Computed values

[LDA] B2 cobalt monoaluminide(110) surface, 10.1 Å slab (remark: doubtful: it includes the strain energy of another functional's geometry): surface formation energy = 2.70 J m⁻²
[HSE06] PbSnSTe(010) surface (Cm, no. 8), 8.8 Å slab: ionization potential = 4.89 eV
[PBE] ZrHfCd2O6 (R3, no. 146): a-axis length = 5.640 Å, c = 14.84 Å
[PET-OMat-S (machine-learned potential)] Ca2Sb(100) surface (I4/mmm, no. 139), 9.4 Å slab: surface formation energy = 0.50 J m⁻²
[PBEsol] L12 FePd3: a-axis length = 3.825 Å, mass per unit volume = 11.13 g/cm³, ⟨d_NN⟩ = 2.705 Å, shortest interatomic distance = 2.705 Å [measured: a = 3.851 Å (cP4, L1_2 type)]
[HSE06@PBE] claudetite (As2O3) (P21/c), sheet, 2 layers: computed band gap E_g = 5.12 eV [measured: bulk As2O3 (monoclinic, P21/c): band gap = 4.0 eV]
[PET-MAD-S 1.6 (machine-learned potential)] ZrHf3S4Se4 (P3m1, no. 156) (remark: doubtful: it includes the strain energy of another functional's geometry): E_f = -1.68 eV/atom
[PBEsol+D3(BJ)] ZnCdO2(100) surface (Pmn2_1, no. 31), 10.2 Å slab: electron affinity χ = 4.84 eV
[PBE] C54 titanium digermanide(010) surface, 6.5 Å slab: DOS near E_F (about ±0.2 eV) = 0.515 states/eV per atom
[LDA] cubic perovskite potassium trifluorocuprate(II), Au substituting for Cu, doped with 25% gold: DOS near E_F (about ±0.4 eV) = 0.282 states/eV per atom
[LDA] TiZrSe2Te2 (P2/m, no. 10), neutral Zr monovacancy, biaxial ε_∥ = -0.8%, (001) plane in the ordered lattice's basis, cell size 24 atoms: DOS near E_F (about ±0.4 eV) = 0.383 states/eV per atom
[PBEsol] L12 NbZn3 (Pm-3m): a-axis length = 3.879 Å [measured: a = 3.934 Å (cubic, ordered Cu3Au-type arrangement, X-ray powder diffraction)]
[r2SCAN] chalcopyrite MgSiP2 (I-42d), neutral P vacancy, 32-atom cell: total spin magnetic moment of the cell = 1 Bohr magnetons, largest atomic spin magnetic moment = 0.116 Bohr magnetons
[PET-OMat-S (machine-learned potential)] NiPtGeSi(100) surface (Pmn2_1, no. 31), 7.0 Å slab: surface formation energy = 1.27 J m⁻²
[PET-OMat-S (machine-learned potential)] Pd2PtFe3 (P4/mmm, no. 123): bulk modulus B = 154 GPa
[MACE-MPA-0 (machine-learned potential)] Nb2LiNaO6 (R3m, no. 160): E_f = -2.56 eV/atom
[PET-OMAD-S+D3(BJ) (machine-learned potential)] beta-InSe (P63/mmc), sheet, 3 layers: cleaving energy = 0.50 J m⁻²
[revPBE] RbCs3Br2I2 (I4mm, no. 107): electron effective mass = 0.35 m₀
[PBEsol] hafnium zirconate (HfZrO4) (P2_1/m, no. 11), (010) surface plane, 3.6 Å slab: ionization potential = 6.14 eV
[LDA] dhcp Al (P63/mmc), (0001) surface, 7.1 Å film: work function φ = 3.94 eV [measured: Al (phase not stated): work function = 4.28 eV (electrode, literature value used for barrier calculation)]
[PET-OMat-S+D3(BJ) (machine-learned potential)] AlBNP (P3m1), neutral H interstitial, 36-atom cell, from the pure elements: defect formation energy = -0.83 eV
[PBE] delafossite PdCoO2 (R-3m), neutral O vacancy, 28-atom cell: DOS near E_F (about ±0.4 eV) = 0.433 states/eV per atom
[r2SCAN] OsSb2 (Pnnm), (100) surface, 8.9 Å film: work function φ = 4.66 eV
[HSE06] Si7Ge6Sn (Cm), neutral H interstitial, 42-atom cell (remark: doubtful): total spin magnetic moment of the cell = 1 Bohr magnetons
[PET-OMat-S+D3(BJ) (machine-learned potential)] Ga4TeSe2S (P3m1, no. 156), Bi substituting for Te, 1 out of 4: ΔE_sub = 1.22 eV
[r2SCAN] niobium(III) nitride (NbN) (I4_1md, no. 109): cell volume per atom = 10.9 Å³ per atom [measured: NbN (Fm-3m): volume = 10.50 Å³/atom (diffraction)]
[LDA] SnGe2Te3(010) surface (Cm, no. 8), 6.5 Å slab: computed lowest direct bandgap = 0.653 eV
[r2SCAN] Na3InO2 (Pmmm, no. 47), neutral In monovacancy, relative to the pure elements, supercell of 24 atoms: defect formation energy = 0.73 eV
[PBE] Ni3PdSi4 (Pm, no. 6), neutral Si-on-Ni antisite (site 3 of 3), cell size N_atoms = 32: DOS near E_F (about ±0.4 eV) = 0.326 states/eV per atom
[PBE] ZrSiC2 (P63mc), (10-10) surface, 5.9 Å film: ⟨d_NN⟩ = 1.952 Å, film thickness measured between the outermost atomic centers = 5.266 Å, shortest interatomic distance = 1.795 Å
[LDA] cubic Ag2O (Pn-3m), (111) surface, 10.9 Å film: electron affinity χ = 4.99 eV
[PBE] Al2Zn (P-3m1, no. 164), Ga substituting for Al, -3% (0001) biaxial strain ({111} of the parent cubic lattice), 25% Ga-doped: a-axis length = 2.741 Å, c = 7.299 Å, average nearest-neighbor distance at the 12-coordinate dopant site = 2.858 Å, ΔV_atom/V_atom = 2.004 %